When polar orthorhombic hafnium(IV) oxide [Pca21] (under biaxial strain of +3% in the (001) plane) is calculated with PBE, the calculated min. direct gap is 4.579 eV. Experiment gives unstrained HfO2 (monoclinic, P21/c) a smallest direct gap of 5.61 eV (powder, 300 K, diffuse reflectance).
When tetragonal K2ClBr [P4/mmm] (at a pressure of 4.5 GPa) is calculated with SCAN, the calculated min. direct gap is 5.944 eV.